Simulation summary

Within r²SCAN, tetragonal FeSi5 (I4/mcm, #140) is found to have a unit-cell parameter a of 5.815 Å, a unit cell dimension c of 9.170 Å, a mass density of 4.204 g cm⁻³, an avg. NN distance rNN of 2.360 Å, a shortest center-to-vertex distance in the Si coordination polyhedron of 2.293 Å and a distance from silicon to the furthest atom in its first coordination sphere of 2.696 Å.
rhombohedral In6IrO12 (R-3, #148) (+1% axial strain along [0001] at fixed cross-section) was studied in r²SCAN, where its avg. NN distance rNN equals 2.033 Å, its shortest center-to-vertex distance in the In coordination polyhedron equals 2.081 Å and its distance from indium to the furthest atom in its first coordination sphere equals 2.286 Å.
Within GGA-PBEsol, rhombohedral NiCo3Zr2 (R-3m, #166) (-0.75% equibiaxial strain in (10-10)) is found to have an average volume per atom of 13 A^3/atom.
Within r²SCAN, rhombohedral Sn4Cu2Ni (R-3m, #166) is found to have a density of electronic states g(E) within roughly 0.2 eV on either side of the Fermi level of 0.380 states/eV per atom.
MgCd2WN4 (I-42m) was studied in MS-B86bl, where its hole conductivity effective mass (directional harmonic mean) equals 2.294 mₑ.
chalcopyrite-type CuPN2 (-2.4% equibiaxial strain in (001)) was studied in HSE, where its strain along the (001) plane normal equals 2.439 %.
Within rVV10, rhombohedral MoTaHfS6 (R3, #146) is found to have a total magnetic moment per atom of 0.2 μB/atom.
Within OFR2, orthorhombic PtPd2Ti3Ge2Si (Amm2, #38) (+3% axial strain along [001] at fixed cross-section) is found to have a theoretical electronic band gap of 0.0 eV.
tetragonal Co4Y2Si3P (P4mm, #99) (AFM, alternating (101) planes) was studied in SOGGA, where its total magnetic moment per atom equals 0.0 μB/atom.
Within rev-vdW-DF2, GeS2 (P63/mmc) is found to have an average volume per atom of 19 A^3/atom. Experiment gives GeS2 (I-42d) a volume of 22.88 Å³/atom (diffraction).
Within PET-MAD-S 1.6 (machine-learned potential), rhombohedral CuTeAsSe (R3m, #160) is found to have an average volume per atom of 26 A^3/atom.
Within r²SCAN, Y2P (P4/nmm) is found to have an average volume per atom of 23 A^3/atom.